First-principles data

At the r2SCAN level, AlSnS₂ [I4/mcm] shows a cell length a of 7.918 Å, a length of lattice vector c of 6.077 Å, a D_calc of 3.658 g/cc, a mean nearest-neighbor separation of 2.461 Å and a mean nearest-neighbour (NN) distance of sulfur for a coordination number of 2 of 2.279 Å.

At the r2SCAN level, V₃Rh₂Pt [P4/mmm] shows a cell length a of 2.705 Å, a length of lattice vector c of 11.15 Å, a D_calc of 11.27 g/cc and a mean nearest-neighbor separation of 2.651 Å.

At the r2SCAN level, Cs2GeF2Cl4 [I4/mmm] shows a cell length a of 7.055 Å, a length of lattice vector c of 10.29 Å, a D_calc of 3.361 g/cc and a mean nearest-neighbor separation of 2.424 Å.

At the r2SCAN level, face-centered cubic gold shows a cell length a of 4.127 Å, a D_calc of 18.61 g/cc, a mean nearest-neighbor separation of 2.918 Å and a min. NN distance for Au of 2.918 Å. Measurements on it find a = 4.079 Å (fcc, 298 K, X-ray diffraction) and a density of 19.3 g/cm³ (pure).

At the r2SCAN+D3(BJ) level, 3R-niobium disulfide [R3m] shows a cell length a of 3.333 Å, a length of lattice vector c of 18.19 Å, a D_calc of 4.471 g/cc, a mean nearest-neighbor separation of 2.472 Å and a mean nearest-neighbour (NN) distance of niobium for a coordination number of 6 of 2.472 Å. In the lab, it shows a = 3.335, c = 17.86 Å (rhombohedral layered (3R type), ceramic, powder XRD) and a density of 4.4 g/cm³ (rhombohedral, 298 K).

At the r2SCAN level, titanium dioxide-II shows a cell length a of 4.546 Å, a length of lattice vector b of 5.513 Å, a length of lattice vector c of 4.894 Å, a D_calc of 4.325 g/cc, a mean nearest-neighbor separation of 1.869 Å and a shortest center-to-vertex distance in the O coordination polyhedron of 1.869 Å. When TiO2 (Pbcn) is measured, a = 4.531, b = 5.501, c = 4.906 Å (powder, on the paper's own axes) and the density is 4350 kg/m³ (α-PbO2 type, theoretical density from unit cell).

According to r2SCAN, InAl₂As₃ [I4̄m2] has a cell length a of 4.111 Å, a length of lattice vector c of 17.46 Å, a D_calc of 4.430 g/cc and a mean nearest-neighbor separation of 2.493 Å.

At the r2SCAN level, Ba₄RhAsBr₂ [P2/m] shows a cell length a of 8.042 Å, a length of lattice vector b of 4.659 Å, a length of lattice vector c of 8.360 Å, a D_calc of 4.968 g/cc, a mean nearest-neighbor separation of 3.214 Å and a β angle of the conventional unit cell of 108.8 °.

At the r2SCAN level, Ag₂VPO₆ [C2/m] (ε_biax = -1% in the (010) plane) shows a cell length a of 12.21 Å, a length of lattice vector b of 6.281 Å, a length of lattice vector c of 6.269 Å, a D_calc of 5.438 g/cc, a mean nearest-neighbor separation of 1.709 Å and a shortest center-to-vertex distance in the V coordination polyhedron of 1.625 Å. Experimentally, Ag2VPO6 (C2/m) has a = 12.431, b = 6.298, c = 6.3 Å (single crystal, single-crystal X-ray diffraction, on the paper's own axes).

At the r2SCAN level, epsilon-Ag3Sn [Pmmn] (-0.75% uniaxial strain along [010]) (remark: doubtful: the k-mesh, or the interpolation on it, may be too coarse) shows a cell length a of 4.830 Å, a length of lattice vector b of 5.960 Å and a length of lattice vector c of 5.221 Å. In the lab, Ag3Sn (Pmmn) shows a = 4.78, b = 5.968, c = 5.184 Å (diffraction, on the paper's own axes).

At the r2SCAN level, B₃P₂Sb [Imm2] shows a cell length a of 3.361 Å, a length of lattice vector b of 10.09 Å, a length of lattice vector c of 4.782 Å, a D_calc of 4.425 g/cc, a mean nearest-neighbor separation of 2.000 Å and a shortest center-to-vertex distance in the B coordination polyhedron of 1.954 Å.

According to r2SCAN, Y3MoO6 [R-3] has a cell length a of 9.480 Å, a length of lattice vector c of 10.90 Å, a D_calc of 5.387 g/cc, a mean nearest-neighbor separation of 2.164 Å and a mean nearest-neighbour (NN) distance of yttrium for a coordination number of 6 of 2.280 Å.

According to r2SCAN, Ta2Si [I4/mcm] has a cell length a of 6.160 Å, a length of lattice vector c of 5.065 Å, a D_calc of 13.48 g/cc, a mean nearest-neighbor separation of 2.597 Å and a mean nearest-neighbour (NN) distance of silicon for a coordination number of 10 of 2.610 Å. As measured, Ta2Si (I4/mcm) has a = 6.142, c = 5.029 Å (C16) and a density of 13.54 g/cm³ (tetragonal, theoretical density).

According to r2SCAN, ZrTaSi [I4/mmm] has a cell length a of 3.844 Å, a length of lattice vector c of 14.73 Å, a D_calc of 9.159 g/cc, a mean nearest-neighbor separation of 2.751 Å, a shortest center-to-vertex distance in the Si coordination polyhedron of 2.736 Å and a maximum first-shell Si–neighbour separation r_max of 2.806 Å.

At the r2SCAN level, Ag₂CdSnSTe₃ [Cm] shows a cell length a of 8.780 Å, a length of lattice vector b of 8.970 Å, a length of lattice vector c of 7.687 Å, a D_calc of 5.712 g/cc, a mean nearest-neighbor separation of 2.617 Å and a β angle of the conventional unit cell of 124.2 °.

At the HSE06 level, Cs5F4Cl [C2/m] shows a cell length a of 14.60 Å, a length of lattice vector b of 4.390 Å, a length of lattice vector c of 11.05 Å, a D_calc of 4.158 g/cc, a mean nearest-neighbor separation of 3.027 Å and a β angle of the conventional unit cell of 118.9 °.

According to r2SCAN+D3(BJ), Hf2PtSe3STe2 [Cm] (+1% biaxial strain in the (001) plane) has a cell length a of 19.20 Å, a length of lattice vector b of 3.833 Å, a length of lattice vector c of 6.262 Å, a D_calc of 7.759 g/cc, a mean nearest-neighbor separation of 2.585 Å and a shortest center-to-vertex distance in the Te coordination polyhedron of 2.690 Å.

At the r2SCAN+D3(BJ) level, Hf₃S₂SeTe₃ [R3] shows a cell length a of 6.614 Å, a length of lattice vector c of 19.30 Å, a D_calc of 7.230 g/cc, a mean nearest-neighbor separation of 2.665 Å, a shortest center-to-vertex distance in the Hf coordination polyhedron of 2.540 Å and a maximum first-shell Hf–neighbour separation r_max of 2.889 Å.

According to r2SCAN, KLiCdO₂ [P3m1] has a cell length a of 3.487 Å, a length of lattice vector c of 6.883 Å, a D_calc of 4.363 g/cc, a mean nearest-neighbor separation of 2.233 Å and a mean nearest-neighbour (NN) distance of potassium for a coordination number of 9 of 2.819 Å.

At the r2SCAN level, GaAlBSb₃ [Cm] shows a cell length a of 7.167 Å, a length of lattice vector b of 4.140 Å, a length of lattice vector c of 10.30 Å, a D_calc of 5.140 g/cc, a mean nearest-neighbor separation of 2.475 Å and a mean nearest-neighbour (NN) distance of gallium for a coordination number of 4 of 2.601 Å.

At the PBEsol level, pilsenite (Bi₄Te₃) [R3̄m] shows a cell length a of 4.441 Å, a length of lattice vector c of 41.46 Å, a D_calc of 8.574 g/cc and a mean nearest-neighbor separation of 3.094 Å. Experimentally, Bi4Te3 (R-3m) has a = 4.447 Å (powder XRD) and a density of 8.45 g/cm³ (pilsenite).

At the PBEsol level, GaAl2BN4 [I-4] (-1% biaxial strain in the (001) plane) shows a cell length a of 4.192 Å, a length of lattice vector c of 8.462 Å, a D_calc of 4.256 g/cc, a mean nearest-neighbor separation of 1.720 Å, a shortest center-to-vertex distance in the B coordination polyhedron of 1.612 Å and a maximum first-shell B–neighbour separation r_max of 1.612 Å.

At the HSE06 level, Cd3HgTe4 [R3m] (+2.25% uniaxial strain along [1-100]) shows a cell length a of 4.710 Å, a length of lattice vector c of 45.22 Å, a D_calc of 6.109 g/cc, a mean nearest-neighbor separation of 2.846 Å, a shortest center-to-vertex distance in the Te coordination polyhedron of 2.845 Å and a maximum first-shell Te–neighbour separation r_max of 2.860 Å.

At the HSE06 level, Cs₂FBr [R3̄m] shows a cell length a of 4.664 Å, a length of lattice vector c of 23.71 Å, a D_calc of 4.069 g/cc and a mean nearest-neighbor separation of 3.244 Å.

At the r2SCAN level, BaSnZnSb₂ [Cmc2₁] shows a cell length a of 4.757 Å, a length of lattice vector b of 17.85 Å, a length of lattice vector c of 7.491 Å, a D_calc of 5.901 g/cc, a mean nearest-neighbor separation of 2.961 Å and a shortest center-to-vertex distance in the Sn coordination polyhedron of 2.977 Å.

According to r2SCAN, Zr2S [P63/mmc] (+0.75% uniaxial strain along [0001]) has a cell length a of 3.439 Å, a length of lattice vector c of 12.01 Å, a D_calc of 5.790 g/cc, a mean nearest-neighbor separation of 2.659 Å, a shortest center-to-vertex distance in the Zr coordination polyhedron of 2.659 Å and a maximum first-shell Zr–neighbour separation r_max of 2.659 Å.

According to r2SCAN, LuMoO₄Cl [P1̄] (ε_biax = +1% in the (001) plane) has a cell length a of 5.942 Å, a length of lattice vector b of 6.530 Å, a length of lattice vector c of 6.808 Å, a D_calc of 5.193 g/cc, a mean nearest-neighbor separation of 1.962 Å and a shortest center-to-vertex distance in the Cl coordination polyhedron of 2.685 Å. Experimentally, LuMoO4Cl (P-1) has a = 5.914, c = 6.814 Å (on the paper's own axes).

At the r2SCAN+D3(BJ) level, TiSnPtS₆ [R3] (under 4 GPa) shows a cell length a of 6.056 Å, a length of lattice vector c of 16.10 Å, a D_calc of 5.397 g/cc, a mean nearest-neighbor separation of 2.402 Å, a shortest center-to-vertex distance in the S coordination polyhedron of 2.383 Å and a maximum first-shell S–neighbour separation r_max of 2.545 Å.

According to HSE06, CaPdF6 [Fm-3m] has a cell length a of 8.299 Å, a D_calc of 3.027 g/cc and a mean nearest-neighbor separation of 1.941 Å. Experiment gives CaPdF6 (LiSbF6 type, R-3) a density of 3.8 g/cm³ (direct density measurement).

According to PBEsol, ErFe₂Si₂ [I4/mmm] (ε_biax = -1% in the (001) plane) has a cell length a of 3.849 Å, a D_calc of 7.817 g/cc, a mean nearest-neighbor separation of 2.395 Å, a shortest center-to-vertex distance in the Fe coordination polyhedron of 2.246 Å and a maximum first-shell Fe–neighbour separation r_max of 2.246 Å. As measured, unstrained ErFe2Si2 (ThCr2Si2 type, I4/mmm) has a = 3.889, c = 9.899 Å.

At the r2SCAN level, Ta₄CN₃ [Cmm2] shows a cell length a of 5.748 Å, a length of lattice vector b of 5.923 Å, a length of lattice vector c of 5.132 Å, a D_calc of 14.78 g/cc and a mean nearest-neighbor separation of 2.225 Å.

According to r2SCAN, ZrPtGe [F4̄3m] has a cell length a of 6.170 Å, a D_calc of 10.15 g/cc, a mean nearest-neighbor separation of 2.672 Å and a min. NN distance for Pt of 2.672 Å.